Simulation summary

[DFT-PBEsol] ZrNa2Rb2S3Se (P1, triclinic), lattice parameters set to Cs2Na2ZrS3Se values: computed minimum vertical band gap = 2.937 eV
[PET-OMAD-S (machine-learned potential)] Al2Ga3P2Sb3 (R3m, rhombohedral), under biaxial strain of +1% in the (0001) plane: strain energy = 1.968 meV/atom, average in-plane stress (σ_xx + σ_yy)/2 (tensile > 0) = 1.258 GPa
[DFT-PBEsol] Na2KSbSe3S (Cm, monoclinic) (remark: doubtful): average ε_∞ = 5.410, zero-frequency electronic refractive index (directional average) = 2.326
[PBEsol on HSE06 bands + spin-orbit coupling] RhNbGe (F-43m, cubic): orientation-averaged electron mobility at 300 K = 920.8 cm² V⁻¹ s⁻¹, μ_h (300 K, directional average) = 261.0 cm² V⁻¹ s⁻¹
[DFT (r2SCAN)] Al2AgLiSe4 (I-42m, tetragonal): lowest zone-center optical phonon frequency (negative if imaginary) = 56.32 cm⁻¹, average ε_∞ = 5.275, zero-frequency electronic refractive index (directional average) = 2.297, n_e − n_o = 0.011
[DFT-PBEsol] IGZO (R3m, rhombohedral), under biaxial strain of -1% in the (10-10) plane: computed E_g = 1.23 eV [measured: unstrained InGaZnO4 (R-3m): band gap = 3.27 eV (powder, optical gap)]
[rev-vdW-DF2] Sn6PdCuBa2 (Amm2, orthorhombic): mean atomic volume = 28.3 Å³/atom
[DFT-PBEsol] AlZn3 (Pm-3m, cubic): electronic DOS in a window of about ±0.2 eV centered on the Fermi energy = 0.296 states/eV per atom, ⟨v_F⟩ = 13.61 10⁵ m/s, polarization-averaged intraband plasma energy = 11.68 eV, product of resistivity and electron mean free path, averaged over directions = 5.794 10⁻¹⁶ Ω m²
[DFT-PBEsol] TiVPd2Si4 (P4/mmm): lowest zone-center optical phonon frequency (negative if imaginary) = 93.03 cm⁻¹
[DFT-PBEsol] TiNb5N6 (R32): electronic DOS in a window of about ±0.4 eV centered on the Fermi energy = 0.324 states/eV per atom, shear modulus (VRH average) = 208.9 GPa, VRH-averaged elastic modulus E = 516.4 GPa, elastic stiffness constant C11 = 568.5 GPa, elastic stiffness constant C12 = 225.6 GPa, elastic stiffness constant C13 = 138.5 GPa
[hybrid DFT (HSE06)] magnesium cyanamide (P63/mmc, hexagonal): computed minimum vertical band gap = 5.365 eV
[hybrid DFT (HSE06)] SnNi2 (Fd-3m, cubic) (remark: without LO-TO splitting): top zone-centre optical mode = 340 cm⁻¹
[DFT-PBEsol] TiMo3N4 (P-3m1) (remark: without LO-TO splitting): top zone-centre optical mode = 620 cm⁻¹
[vdW-DF3-opt1] Al2Ba2Se5 (P-3m1, trigonal) (remark: doubtful): average electron effective mass = 0.25 mₑ
[LC-ωPBE] BaSrZrPdO6 (F-43m): mean atomic volume = 13.1 Å³/atom
[DFT-PBEsol] Al3Ni2 (I4/mmm, tetragonal): electronic DOS in a window of about ±0.4 eV centered on the Fermi energy = 0.276 states/eV per atom
[PET-OMat-S (machine-learned potential)] hexagonal lithium peroxide, under biaxial strain of +0.8% in the (0001) plane: isotropic average of the lattice thermal conductivity tensor at 300 K = 4.638 W/(m·K), κ_L (⊥ c, 300 K) = 4.792 W/(m·K), phonon thermal conductivity along the c-axis at 300 K = 4.329 W/(m·K), mean phonon thermal conductivity κ_ph at 300 K, excluding phonon-isotope scattering = 4.675 W/(m·K)
[SG4] SrPd2Al3 (P6/mmm): electronic DOS in a window of about ±0.2 eV centered on the Fermi energy = 0.600 states/eV per atom
[PBEsol+SOC] BiBaRb (P63/mmc, hexagonal): computed minimum vertical band gap = 0.197 eV
[WC] La2CdN2 (I4/mmm, tetragonal): electronic DOS in a window of about ±0.2 eV centered on the Fermi energy = 0.306 states/eV per atom
[DFT (r2SCAN)] IrTi3Ta2 (R-3m, rhombohedral): lattice parameter a = 5.293 Å, cell parameter along the c axis = 12.35 Å, crystallographic density D_x = 11.61 g/cc, average nearest-neighbor distance = 2.711 Å, average distance between Ta and its 16 nearest neighbours = 3.088 Å
[BEEF-vdW] SnAgCa (C2, monoclinic): mean atomic volume = 25.8 Å³/atom
[DFT (r2SCAN)] TiLuSi (P4/nmm, tetragonal), lattice parameters set to LuTiGe values: electron-phonon resistivity at 300 K = 44.9 μΩ cm
[hybrid DFT (HSE06)] gadolinium pyrosilicate (C2/m, monoclinic), under 20 GPa: computed E_g = 6.11 eV
[MACE-MPA-0 (machine-learned potential)] Al3CuNiIr (P4mm, tetragonal): mean atomic volume = 12.9 Å³/atom
[DFT-PBEsol] TiCu3S2Te2 (Cmm2, orthorhombic): electronic DOS in a window of about ±0.2 eV centered on the Fermi energy = 0.521 states/eV per atom, shear modulus (VRH average) = 19.21 GPa, VRH-averaged elastic modulus E = 48.98 GPa, ν_H = 0.275, polycrystalline longitudinal sound velocity = 3.398 km/s, transverse sound velocity v_t of the polycrystalline aggregate = 1.893 km/s
[optB88-vdW] carbon dioxide (R-3c, rhombohedral), under 2 GPa: mean atomic volume = 12.2 Å³/atom [measured: CO2 (Pa-3) at ambient pressure: volume = 14.82 Å³/atom (150 K, diffraction)]
[DFT-PBEsol] BiMgRb (P4/nmm, tetragonal): hole effective mass m_h* harmonically averaged over directions = 0.397 mₑ, shear modulus (VRH average) = 12.70 GPa, VRH-averaged elastic modulus E = 31.43 GPa, elastic stiffness constant C11 = 47.27 GPa, elastic stiffness constant C12 = 7.08 GPa
[HISS] Sn3GeO8 (R-3, rhombohedral): mean atomic volume = 10.1 Å³/atom
[r2SCAN+D3(BJ)] Zr2TaS5Se (P3m1, trigonal): lowest zone-center optical phonon frequency (negative if imaginary) = 19.29 cm⁻¹
[r2SCAN+SOC] Cr3Si-type SnMo3, ε_biax = +1.6% in the (110) plane, all other strains zero: electronic DOS in a window of about ±0.2 eV centered on the Fermi energy = 0.585 states/eV per atom, strain energy = 13.44 meV/atom, average in-plane stress (σ_xx + σ_yy)/2 (tensile > 0) = 7.806 GPa
[DFT-PBEsol] Cs2Ge2TeSeS4 (P1, triclinic) (remark: doubtful): average electron effective mass = 0.67 mₑ